1. intermetallic ScAuIn [P-6m2], (11-20) surface, t_film = 7.0 Å: DFT (PBEsol) calculated bandgap energy 0.00 eV
2. orthorhombic GdMnO3, (100) surface, t_film = 11.1 Å: hybrid DFT (HSE06) (remark: not the ground state) calculated bandgap energy 1.55 eV; vs experimental value: bulk GdMnO3 (Pnma): band gap = 1.2 eV (UV-visible absorption)
3. chromium rhodium nitride (Cr2RhN) [R3m]: r²SCAN+rVV10 calculated bandgap energy 0.00 eV
4. Sc3Te2Se2 [C2/m]: r²SCAN+SOC calculated bandgap energy 0.00 eV